Calculated properties

Q: What does PET-OMAD-S (machine-learned potential) give for K4H3I (Pm-3m)?
A: The incompressibility is 15 GPa.

Q: What does DFT (PBEsol) give for wurtzite zinc telluride (P = 1.5 GPa)?
A: The incompressibility is 57 GPa.
When ZnTe (zincblende, F-43m) at ambient pressure is measured, the bulk modulus is 52.8 GPa (low-temperature limit).

Task: estimate the DFT (PBEsol) result for fcc iridium (P = 8 GPa).
Answer: incompressibility 430 GPa
When Ir (fcc, Fm-3m) at ambient pressure is measured, the bulk modulus is 341 GPa (powder, 300 K, XRD in diamond-anvil cell).

Task: estimate the DFT (PBEsol) result for SiC (P3m1) (-1.5% biaxial strain in the (0001) plane).
Answer: incompressibility 228 GPa
Experiment gives unstrained SiC (phase not stated) a bulk modulus of 221 GPa.

Task: estimate the DFT (PBEsol) result for scheelite-type lead(II) molybdate.
Answer: incompressibility 75 GPa
Experiment gives PbMoO4 (I41/a) a bulk modulus of 64 GPa (scheelite, 298 K, isothermal, K' fixed at 4, high-pressure X-ray diffraction).

Task: estimate the DFT (PBEsol) result for cubic zinc(II) selenide (P = 2 GPa).
Answer: incompressibility 75 GPa
As measured, ZnSe (F-43m) at ambient pressure has a bulk modulus of 61.8 GPa.

Task: estimate the PET-OMat-S (machine-learned potential) result for ordered Sc0.5In0.5N (P4/mmm, tetragonal) (1/1 superlattice).
Answer: incompressibility 177 GPa

Task: estimate the PET-OMAD-S (machine-learned potential) result for ordered Cd0.5Hg0.5Se (R3m, rhombohedral).
Answer: incompressibility 51 GPa

Q: What does DFT (PBEsol) give for WRuN (P4/nmm, tetragonal)?
A: The incompressibility is 357 GPa.

Task: estimate the DFT (PBE) result for TiC (Fm-3m) (on the lattice of ZrC).
Answer: incompressibility 76 GPa
In experiments on unstrained TiC (NaCl structure, Fm-3m), the bulk modulus is 242 GPa (from elastic constants).

Q: What does PET-OMAD-S (machine-learned potential) give for sulvanite copper niobium sulfide?
A: The incompressibility is 43 GPa.

Task: estimate the DFT (PBEsol) result for half-Heusler TiNiGe (F-43m).
Answer: incompressibility 160 GPa

Q: What does PET-OMAD-S (machine-learned potential) give for ordered AlAs0.5P0.5 (P3m1, trigonal)?
A: The incompressibility is 74 GPa.

Q: What does DFT (PBEsol) give for galena (lead sulphide) (Fm-3m, cubic)?
A: The incompressibility is 60 GPa.
When it is measured, the bulk modulus is 52.88 GPa (galena, 298 K).

Task: estimate the DFT (PBEsol) result for Ba2SO (P4/mmm, tetragonal).
Answer: incompressibility 55 GPa

Q: What does DFT (PBEsol) give for PdIr (P4/mmm, tetragonal)?
A: The incompressibility is 294 GPa.

Q: What does DFT (PBEsol) give for ordered Mg0.75Zn0.25O (I4/mmm, tetragonal)?
A: The incompressibility is 166 GPa.

Q: What does GFN1-xTB (tight binding) give for chalcopyrite Ga0.5Al0.5As (I-42d, tetragonal)?
A: The incompressibility is 61 GPa.

Q: What does DFT (PBEsol) give for TaVN2 (Pmm2)?
A: The incompressibility is 348 GPa.

Q: What does DFT (PBEsol) give for ordered ScSe0.5S0.5 (P4/mmm, tetragonal)?
A: The incompressibility is 100 GPa.

Task: estimate the DFT (PBE) result for InPt3 (Pm-3m, cubic) (constrained to the Ag3In lattice).
Answer: incompressibility 84 GPa

Q: What does DFT (PBEsol) give for C54-titanium disilicide?
A: The incompressibility is 153 GPa.
Measurements on TiSi2 (Fddd) find a bulk modulus of 148.9 GPa (single crystal, Hill average of Nakamura's measured elastic constants).

Task: estimate the DFT (PBEsol) result for TiTaCu2 (Pmmm).
Answer: incompressibility 167 GPa

Q: What does DFT (PBEsol) give for ordered InP0.5As0.5 (P-4m2, tetragonal)?
A: The incompressibility is 61 GPa.